Simulation summary

We ran r²SCAN+D3(BJ) on CsKRb2Mg4Sb4 in I4mm and found that its hole mass (harmonic mean over directions) is 0.539 m_e, its highest zone-centre vibration of the computed cell is 272.9 cm⁻¹ and its energy of mixing from CsRbMg2Sb2 and KRbMg2Sb2 in the P4mm structure is 1.963 meV/atom.
We ran r²SCAN on stannite Cu2HgSnSe4 in I-42m (+1.5% uniaxial strain along [110], other dimensions held) (remark: without LO-TO splitting) and found that its highest zone-center phonon is 224 cm⁻¹.
We ran PET-OMAD-S (machine-learned potential) on magnesium sulfate (MgSO4) in F-43m, No. 216 and found that its energy relative to the Cmcm structure is 58.74 meV/atom.
We ran HISS+SOC on Ba2GaSbO6 in Fm-3m (remark: without LO-TO splitting) and found that its highest zone-center phonon is 779 cm⁻¹.
When Mg4Hg3Se7 in R3, No. 146 is calculated with PBEsol, the elastic Debye temperature is 181.3 K.
When Ba2RhPd in R3m is calculated with PET-OMAD-S (machine-learned potential), the lowest optical phonon at the zone centre (negative if imaginary) is 46.98 cm⁻¹.
We ran N12 on Hf2SSeTe2 in Imm2 and found that its volume is 27.2 Å³ per atom.
We ran LDA on GaTaO4 in Cmmm (remark: without LO-TO splitting) and found that its highest zone-center phonon is 843 cm⁻¹.
We ran r²SCAN on Ag4Cl3Br in I-42m (+1.5% uniaxial strain along [001]) and found that its mean electronic relative permittivity is 3.638 and its long-wavelength refractive index (mean over directions) is 1.907.
When Pd2GeSi in Pmc2_1, No. 26 is calculated with PBEsol, the bulk modulus is 157 GPa.
We ran LDA on PbTe in P63/mmc and found that its volume is 32.6 Å³ per atom. Measurements on PbTe (Fm-3m) find a volume of 29.18 Å³/atom (diffraction).
When MoYB4 in P6/mmm, No. 191 is calculated with PBEsol (remark: without LO-TO splitting), the highest zone-center phonon is 742 cm⁻¹.
We ran MACE-MPA-0 (machine-learned potential) on NiPdO2 in R-3m, No. 166 (+1% (0001) biaxial strain, out-of-plane dimension fixed) and found that its energy relative to the unstrained cell is 1.452 meV/atom and its mean in-plane stress, positive in tension is 2.061 GPa.
We ran SCAN on Au4BP in P4/mmm, No. 123 and found that its density of states within about 0.2 eV of the Fermi level is 0.419 states/eV per atom.
When Fe5Hf in F-43m, No. 216 (under uniaxial strain of +1.2% in the [110] direction) is calculated with OFR2, the density of states within about 0.2 eV of the Fermi level is 0.586 states/eV per atom, the spin polarisation near the Fermi level is -15.01 % and the largest spin moment on one atom is 2.949 μB.
When BiCu3Se4 in C2/m, No. 12 is calculated with PBEsol, the volume is 19.7 Å³ per atom.
We ran SCAN+rVV10 on Zr2AuAg in I4/mmm and found that its density of states within about 0.2 eV of the Fermi level is 0.946 states/eV per atom and its mean Fermi velocity is 5.251 10⁵ m/s.
When Rb3CsSe2 in P-4m2, No. 115 is calculated with HSE06, the volume is 45.5 Å³ per atom.
We ran PET-MAD-S 1.6 (machine-learned potential) on Al2KLiS4 in I-4, No. 82 and found that its formation energy is -1.44 eV per atom.
When Al6N5P in P31m, No. 157 is calculated with r²SCAN, the lowest optical phonon at the zone centre (negative if imaginary) is 210.6 cm⁻¹, the mean lattice thermal conductivity at 300 K is 78.84 W/(m K), the lattice thermal conductivity across the c axis at 300 K is 76.00 W/(m K), the lattice thermal conductivity along the c axis at 300 K is 84.52 W/(m K) and the mean lattice thermal conductivity at 300 K with a single isotope of each element is 78.87 W/(m K).
We ran HSE06 on TiHf5S6 in P-62m, No. 189 ((0001)-plane biaxial strain: +2%) and found that its density of states within about 0.4 eV of the Fermi level is 0.085 states/eV per atom, its energy relative to the unstrained cell is 11.81 meV/atom and its mean in-plane stress, positive in tension is 5.521 GPa.
We ran PBEsol+DMFT on PdCo4Fe in P2/m, No. 10 and found that its largest lasting moment of a d shell in the paramagnet is 2.460 μB and its largest instantaneous moment of a d shell is 2.722 μB.
When MoS2 in R-3m (on the lattice of HfS2) is calculated with rVV10 (remark: doubtful), the mean distance to the nearest neighbour is 2.510 Å and the mean distance from the Mo site to its 6 nearest neighbours is 2.510 Å.
When Ca3BaSe4 in Pm-3m, No. 221 is calculated with TPSSh (remark: doubtful: it includes the strain energy of another functional's geometry), the energy of mixing from BaSe and CaSe in the Fm-3m structure is 94.00 meV/atom.